Simulation summary

vdW-DF2 run on SnSiO4 (C222_1) (remark: doubtful) finished: hole mass (harmonic mean over directions) = 3.567 m_e
r2SCAN run on B2PN (P-4m2), Si substituting for N, 1 in 8 finished: lattice constant a = 2.948 Å, lattice constant c = 4.176 Å, mean distance from the doped site to its 4 nearest neighbours = 2.012 Å, change in volume per atom = 4.192 %
LDA run on ZrO2 (zirconium oxide) (Pca2_1), (100) facet, d_slab = 8.0 Å (remark: doubtful) finished: surface energy = 1.67 J/m2 [experiment: ZrO2 (monoclinic, P21/c): mean surface energy = 1.9 J/m² (surface enthalpy, derived from experimental data)]
PBE+D3(BJ) run on 1T-PtSSe finished: lattice constant a = 3.676 Å, lattice constant c = 4.719 Å
HSE06 run on theta-aluminium oxide, (100) facet, d_slab = 17.4 Å finished: electron affinity = 2.19 eV [experiment: Al2O3 (phase not stated): electron affinity = 1.92 eV]
LDA run on NbTaMo2 (Fm-3m), (110) facet, d_slab = 9.0 Å finished: work function = 4.75 eV
LDA run on TaSnSe4 (P2/m) finished: density of states within about 0.2 eV of the Fermi level = 0.436 states/eV per atom
PBEsol run on Nb2As3P, slab model of the (010) surface, approximately 8 Å thick, indexed in the ordered unit cell, with Sb on the outermost As sites finished: work function = 4.50 eV
HSE06@PBE run on Ga2SeS (P3m1), 2D slab, 2 ML finished: ionization potential = 6.04 eV
r2SCAN run on Ba2BiPbO6 (C2/m) finished: mean distance from Bi to its 6 nearest neighbours = 2.169 Å, mean distance from Pb to its 6 nearest neighbours = 2.199 Å
GW (G0W0 from PBE) run on Sn4SSe7 (C2) finished: calculated band gap = 2.26 eV
PBEsol run on PtPdSi2 (P2_1/m), (010) facet, d_slab = 3.6 Å (remark: doubtful: it includes the strain energy of another functional's geometry) finished: surface energy = 1.56 J/m2
WC run on MnCo2 (P-3m1), (0001) surface, 6.0 Å film (remark: doubtful) finished: density of states at the Fermi level = 1.497 states/eV per atom
PET-MAD-S 1.6 (machine-learned potential) run on Ag2CuSn (P2_1/m) finished: volume = 17.3 Å³/atom
HSE06 run on cubic SrF2 (Fm-3m), Se substituting for F, 1 in 16 finished: calculated widest gap near the Fermi level = 4.433 eV, calculated gap between filled and empty levels = 1.180 eV, net spin moment of the cell = 1 μB, largest spin moment on one atom = 0.525 μB
PBEsol run on Rb2BrI (P4/mmm) finished: lattice constant a = 5.016 Å, lattice constant c = 7.094 Å, density = 3.515 g/cm³, mean distance to the nearest neighbour = 3.547 Å, shortest distance between two atoms = 3.547 Å
PBEsol run on LuOs2Si2 (I4/mmm), (100) facet, d_slab = 8.2 Å finished: surface energy = 2.68 J/m2
LDA run on ZrSnS4 (Imma), Se on the S site (Se_S) (next to 1 Sn and 2 Zr), substituted fraction x = 1/16 finished: substitution energy = 0.36 eV
PBEsol run on RuNiSi2 (P4/mmm), (110) surface, 4.1 Å film finished: mean distance to the nearest neighbour = 2.400 Å, distance between the film's outermost nuclei = 2.074 Å, shortest distance between two atoms = 2.380 Å
SCAN run on zinc-blende gallium antimonide, (110) facet, d_slab = 11.0 Å finished: ionization potential = 4.64 eV [experiment: ionisation energy = 4.76 eV (single crystal, (110) face, photoelectric threshold)]
PBEsol run on SnGe6Si (P3m1), Ga on the Sn site (Ga_Sn), substituted fraction x = 1/4 (remark: doubtful) finished: density of states within about 0.4 eV of the Fermi level = 0.088 states/eV per atom
PBEsol run on Mo4S7Se (Pm), Cr on the Mo site (Cr_Mo) (site 3 of 4), substituted fraction x = 1/8 (remark: doubtful: it includes the strain energy of another functional's geometry) finished: substitution energy = 0.83 eV
LDA run on K3P (P63/mmc), (0001) surface, 4.9 Å film finished: mean distance to the nearest neighbour = 3.264 Å, distance between the film's outermost nuclei = 3.363 Å, shortest distance between two atoms = 3.165 Å
HSE06@PBE run on cubic aluminium phosphide, (110) facet, d_slab = 5.8 Å finished: calculated band gap = 1.12 eV [experiment: bulk AlP (F-43m): band gap = 2.45 eV (300 K)]
r2SCAN run on beta-Si3N4 (P63/m), (0001) surface, 7.3 Å film (remark: doubtful: it includes the strain energy of another functional's geometry) finished: surface energy = 3.04 J/m2 [experiment: Si3N4 (phase not stated): mean surface energy = 1.8 J/m² (clean powder surface)]
HSE06@PBE run on InGaSe2 (P-3m1), 2D slab, number of layers: 1 finished: calculated smallest direct gap = 2.429 eV
PBE run on YTaO4 (yttrium tantalate) (I-4m2), (100) facet, d_slab = 4.0 Å finished: calculated band gap = 4.36 eV [experiment: YTaO4 (P2/c): optical gap = 5.1 eV (at an unstated temperature, from absorption and luminescence, on a powder)]
r2SCAN run on C54-titanium disilicide, (001) facet, d_slab = 8.5 Å finished: density of states within about 0.2 eV of the Fermi level = 0.677 states/eV per atom
SevenNet-0 (machine-learned potential) run on SnGeO4 (Cmmm) finished: volume = 11.1 Å³/atom
r2SCAN run on body-centered cubic molybdenum, (110) facet, d_slab = 15.5 Å finished: surface energy = 3.00 J/m2 [experiment: Mo (Im-3m): mean surface energy = 3 J/m²]
PBE run on Co2ZrSi2 (Fmmm), (110) biaxial strain ε_∥ = -1%, ordered-cell indexing finished: lattice constant a = 5.239 Å, lattice constant b = 5.324 Å, lattice constant c = 9.578 Å
r2SCAN run on LuLa (P-6m2), (11-20) surface, 10.6 Å film finished: surface energy = 0.89 J/m2